Calculated properties

At the revPBE level, rock-salt NaCl (remark: without LO-TO splitting) shows a highest phonon wavenumber at q = 0 (without LO–TO splitting) of 134 cm-1. Experiment gives NaCl (Fm-3m) a highest zone-centre phonon of 164 cm⁻¹ (film, far-infrared transmission).
At the GFN1-xTB (tight binding) level, ZrTi3N4 in Cmmm (-0.8% biaxial strain in the (001) plane) shows a mean atomic volume of 9.2 Å³ per atom.